1. ZnN$_2$F$_2$ (C2/m), under 2 GPa: rVV10 (remark: without LO-TO splitting) maximum zone-center phonon frequency (no LO-TO splitting) 2325 cm⁻¹
2. La$_2$AsSe (P4/mmm): DFT (LDA) K$_0$ 81 GPa
3. YLu$_5$O$_9$ (P3m1): TASK hole eff. mass (directional harmonic avg.) 1.148 mₑ
4. Mo$_2$NbHf (Pm): revTPSS volume 17.2 Å³/atom
5. PbSn$_4$GeSi$_2$ (I$\bar{4}$): r²SCAN+SOC electronic density of states near the Fermi level (within about 0.4 eV) 0.056 states/eV per atom
6. CdS (R3m): DFT-r2SCAN computed energy band gap 1.61 eV; vs measured: CdS (hexagonal, P63mc): band gap 2.42 eV
7. Ga$_3$Ag$_2$Ta (P4mm), using the TaAg$_2$Al$_3$ cell parameters: DFT-r2SCAN lowest Γ-point phonon frequency excluding acoustic modes (imaginary reported as negative) 20.09 cm⁻¹
8. Hf2ZrS2Se4 (C2/m): DFT (LDA) computed direct band gap 0.646 eV
9. OsRbF$_6$ (R$\bar{3}$m): vdW-DF-C09 magnetic moment 0.38 μB/atom
10. KHSe (I4mm): DFT (LDA) hole eff. mass (directional harmonic avg.) 0.772 mₑ
11. ZnMg$_3$S$_2$Se$_2$ (C2): DFT-PBEsol static dielectric constant 7.6
12. SnCa$_2$O$_4$ (Pbam), (001) biaxial strain, ε = -3%: DFT-PBEsol (remark: without LO-TO splitting) maximum zone-center phonon frequency (no LO-TO splitting) 629 cm⁻¹
13. Li3NbO4 (I4/mmm), +0.75% biaxial strain in the (110) plane: DFT-PBEsol volume 9.0 Å³/atom; vs measured: unstrained Li3NbO4 (C2/m): volume 9.48 Å³/atom (300 K, diffraction)
14. AlZn$_2$SrGe (I4mm): DFT-PBEsol K$_0$ 62 GPa
15. MoSi2-type PdTi$_2$ (I4/mmm): DFT-PBEsol volume 15.5 Å³/atom; vs measured: volume 16.00 Å³/atom (diffraction)
16. SnNbS$_2$Se$_2$ (P$\bar{3}$m1), +2.4% equibiaxial strain in (0001), other strain components zero: rVV10 lowest Γ-point phonon frequency excluding acoustic modes (imaginary reported as negative) 27.27 cm⁻¹
17. inverse Heusler GaFeMn$_2$ (F$\bar{4}$3m), -3% equibiaxial strain in (001), other strain components zero: DFT-HSE06 magnetic moment 2.80 μB/atom; vs measured: unstrained GaFeMn2 (tetragonal Heusler (D0_22-type), I4/mmm): saturation moment per atom 0.1775 μB (5 K, magnetometry)
18. PbSnGe$_4$S$_2$Te$_4$ (Cm): MACE-MPA-0 (machine-learned potential) VRH shear modulus G 12.69 GPa, Hill-averaged Young's modulus 33.64 GPa, maximum zone-centre phonon frequency ω$_{max}$ of the modelled cell 212.0 cm⁻¹, mixing enthalpy with respect to P3m1 SnGe$_2$STe$_2$ and P3m1 PbGe$_2$STe$_2$ -2.540 meV per atom, Poisson's ratio (Hill) 0.325, longitudinal sound velocity v$_l$ (polycrystalline) 2.896 km s⁻¹
19. Ti4AgInN2 (P-6m2): HSEsol electronic density of states near the Fermi level (within about 0.2 eV) 0.392 states/eV per atom
20. AlInSc$_3$N$_5$ (Imm2): DFT (LDA) computed energy band gap 0.95 eV
21. AlGa$_3$InSb$_5$ (R3m), +2% equibiaxial strain in (0001), other strain components zero: DFT-r2SCAN average distance from each atom to its closest neighbor 2.697 Å, smallest first-neighbour distance of aluminum 2.694 Å, longest Al–neighbour distance in the first coordination sphere 2.728 Å
22. Zn$_3$Cd$_3$S$_2$Se$_4$ (P3m1): DFT-r2SCAN lowest Γ-point phonon frequency excluding acoustic modes (imaginary reported as negative) 24.53 cm⁻¹
23. Ti$_3$Ta$_2$C$_2$N$_3$ (P$\bar{6}$m2): DFT-PBEsol elastic stiffness c13 100.5 GPa, elastic stiffness c33 757.6 GPa, elastic stiffness c44 59.79 GPa, maximum local spin moment 0.124 μB, Poisson's ratio (Hill) 0.301, longitudinal sound velocity v$_l$ (polycrystalline) 7.037 km s⁻¹
24. Zr4V3CrGe4 (C2/m), at 15 GPa: DFT-r2SCAN volume 15.4 Å³/atom
25. PbIn$_2$SrCl$_6$ (R3), using the CaIn$_2$PbCl$_6$ cell parameters: DFT-PBEsol static dielectric constant 13.4
26. Mg$_3$Cd$_2$S$_3$Se$_2$ (Imm2): HSEsol m$_e$* 0.20 mₑ
27. Ge$_2$As$_2$Te$_5$ (P$\bar{3}$m1): DFT (LDA) formation energy per atom -0.04 eV per atom
28. Nb$_2$ZrSi$_2$C$_5$ (R3m): DFT-PBEsol (remark: without LO-TO splitting) maximum zone-center phonon frequency (no LO-TO splitting) 802 cm⁻¹
29. HfMoGe (Pnma), +1% biaxial strain in the (010) plane: HISS volume 17.0 Å³/atom
30. SNF (P-421c), at 2 GPa: HSE06+D3(BJ) lowest Γ-point phonon frequency excluding acoustic modes (imaginary reported as negative) 60.86 cm⁻¹
31. AlGa$_4$P$_4$As (I$\bar{4}$m2): PET-OMAD-S (machine-learned potential) lowest Γ-point phonon frequency excluding acoustic modes (imaginary reported as negative) 67.25 cm⁻¹
32. Bi$_2$O$_2$Te (I4/mmm), (110) biaxial strain, ε = -0.8%: DFT-PBEsol electronic density of states near the Fermi level (within about 0.2 eV) 0.054 states/eV per atom, strain energy E$_s$ 1.234 meV per atom, mean in-plane stress σ$_∥$ (positive = tensile) -1.281 GPa